Simulation summary

tetragonal PoGa2Se4 (I4/m, #87), (100) surface, 3.8 Å film
functional: PET-MAD-S 1.6 (machine-learned potential)
γ_surf: 0.38 J m-2

monoclinic KLa2TaO6 (C2/m, #12), fluorine-for-oxygen substitution (site 1 of 4), 1 in 24
functional: DFT (PBEsol)
substitutional energy: 0.38 eV

triclinic AgPS4 (P-1, #2), neutral silver monovacancy (site 2 of 2), 36-atom cell, from the pure elements
functional: DFT-LDA
remark: doubtful: it includes the strain energy of another functional's geometry
defect formation enthalpy ΔH_f: 1.55 eV

Ta6NiGe2 (P-62m)
functional: PET-OMat-S (machine-learned potential)
ΔE_f: -0.26 eV per atom

ZrTiSe2Te2, atomically thin sheet
functional: HSE06 hybrid DFT
electronic DOS in a window of about ±0.4 eV centered on the Fermi energy: 0.190 states/eV per atom

rhombohedral Ta3V3Rh2 (R32, #155), neutral antisite tantalum on the rhodium sublattice, 32-atom cell
functional: rev-vdW-DF2
electronic DOS in a window of about ±0.4 eV centered on the Fermi energy: 0.900 states/eV per atom

monoclinic Mg2NbN3 (C2/c, #15)
functional: SevenNet-0 (machine-learned potential)
volume per atom: 12.6 Å³/atom

monoclinic Fe2PtNi4 (Cm, #8), (010) surface, 5.1 Å film
functional: r2SCAN+rVV10
work function Φ: 4.51 eV

hexagonal LaNi4Cu (P-6m2, #187), gold-for-copper substitution, 1 in 6
functional: r2SCAN meta-GGA
remark: doubtful: two programs disagree under PBEsol
M_tot per cell: 6.554 μB

monoclinic TaNb2C3 (C2/m, #12), silicon-for-carbon substitution (site 1 of 2), 1 in 18
functional: HSE06 hybrid DFT
substitutional energy: 3.55 eV

rhombohedral Ti2Pt3Zn2 (R-3m, #166), (0001) surface, 13.2 Å film
functional: optB88-vdW
remark: doubtful: it includes the strain energy of another functional's geometry
γ_surf: 0.95 J m-2

orthorhombic SrAuP (Immm, #71), (100) surface, 8.6 Å film
functional: r2SCAN meta-GGA
average nearest-neighbor distance ⟨d_NN⟩: 2.626 angstrom
slab thickness between the outermost nuclei: 6.534 angstrom
minimum atomic pair distance r_min: 2.263 angstrom

orthorhombic copper germanium selenide
functional: r2SCAN+rVV10
electronic DOS in a window of about ±0.4 eV centered on the Fermi energy: 0.161 states/eV per atom

orthorhombic IrRh3 (Pmmm, #47), (110) surface, 6.6 Å film
functional: HSEsol+SOC
calculated energy gap: 0.00 eV

rhombohedral Ca3Cu4 (R-3, #148)
functional: rMS-RPBEl
electronic DOS in a window of about ±0.4 eV centered on the Fermi energy: 0.451 states/eV per atom

Ca2Pd3 (P4/mbm), (100) surface, 3.5 Å film
functional: HSE06 hybrid DFT
calculated energy gap: 0.00 eV

tetragonal Ni2AuGa (P4/mmm, #123), germanium-for-gallium substitution, 1 in 8
functional: DFT (PBEsol)
remark: doubtful: the average over energy may be far from the value at the Fermi level itself, and can even change the other way
electronic DOS in a window of about ±0.4 eV centered on the Fermi energy: 0.452 states/eV per atom

triclinic Sc3Ir6Al2Ga19 (P1, #1), far pair
functional: r2SCAN+SOC
electronic DOS in a window of about ±0.4 eV centered on the Fermi energy: 0.390 states/eV per atom

tetragonal AgAl3As2Se2 (P-4m2, #115), tin-for-arsenic substitution, 1 in 8
functional: r2SCAN+D3(BJ)-ATM
calculated maximum gap around the Fermi energy: 0.873 eV
calculated energy separation between the highest filled and lowest empty states: 0.000 eV

orthorhombic copper metasilicate (Pmma, #51), carbon-for-oxygen substitution (2-fold site), 1 in 24
functional: r2SCAN+D3(BJ)
remark: not the ground state
M_tot per cell: 10 μB
highest spin magnetic moment among all atomic sites: 0.889 μB

tetragonal Cd3ZnTe4 (I-42m, #121), antimony-for-cadmium substitution (site 1 of 2), 1 in 12
functional: HSE06 hybrid DFT
calculated maximum gap around the Fermi energy: 0.407 eV
calculated energy separation between the highest filled and lowest empty states: 0.000 eV

cubic Mg2Sc6N (Fm-3m, #225)
functional: HSE06 hybrid DFT
electronic DOS in a window of about ±0.2 eV centered on the Fermi energy: 0.550 states/eV per atom

Ni5Au4 (I4/mmm)
functional: DFT (PBEsol)
ρ_calc: 14.93 g/cm^3
average nearest-neighbor distance ⟨d_NN⟩: 2.515 angstrom
a-axis lattice constant: 7.954 angstrom
c lattice constant: 3.803 angstrom
average nearest-neighbor distance around Au (CN = 12): 2.711 angstrom

rhombohedral Mg2Cd3S3Te2 (R3m, #160), (11-20) surface, 8.5 Å film
functional: WC
ionization energy: 5.41 eV

monoclinic Zr6MoAg (C2/m, #12), tungsten-for-molybdenum substitution, 1 in 4
functional: HSE06 hybrid DFT
electronic DOS in a window of about ±0.4 eV centered on the Fermi energy: 0.841 states/eV per atom

rhombohedral KMg3ZnBi3 (R3m, #160)
functional: PET-OMat-S (machine-learned potential)
Voigt–Reuss–Hill shear modulus: 10.27 GPa
Hill-averaged Young's modulus: 26.81 GPa
highest Γ-point phonon frequency of the simulation cell: 228.1 1/cm
isotropic Poisson ratio (VRH): 0.305
polycrystalline P-wave velocity: 2.665 km/s
S-wave velocity of the polycrystalline material: 1.412 km/s

ZrTiGeSi3 (C2), (100) surface, 4.3 Å film
functional: MACE-MPA-0 (machine-learned potential)
γ_surf: 1.31 J m-2

rhombohedral cadmium cyanamide (R-3m, #166), (10-10) surface, 5.1 Å film
functional: DFT-LDA
γ_surf: 1.12 J m-2

tetragonal La2Ag3GaAl4 (P-4m2, #115), neutral aluminum monovacancy (site 3 of 3), 30-atom cell
functional: r2SCAN+SOC
electronic DOS in a window of about ±0.4 eV centered on the Fermi energy: 0.508 states/eV per atom

monoclinic HfTaSnSe6 (Cm, #8), neutral hydrogen in an interstitial position, 27-atom cell
functional: r2SCAN+D3(BJ)
electronic DOS in a window of about ±0.4 eV centered on the Fermi energy: 0.211 states/eV per atom

monoclinic germanium dioxide (C2/m, #12)
functional: DFT (PBEsol)
volume per atom: 9.9 Å³/atom
experiment: GeO2 (P42/mnm): volume 9.23 Å³/atom (diffraction)

monoclinic Ta2Pd4Au3 (C2/m, #12), (001) surface, 16.3 Å film
functional: MS1
remark: doubtful: it includes the strain energy of another functional's geometry
γ_surf: 1.77 J m-2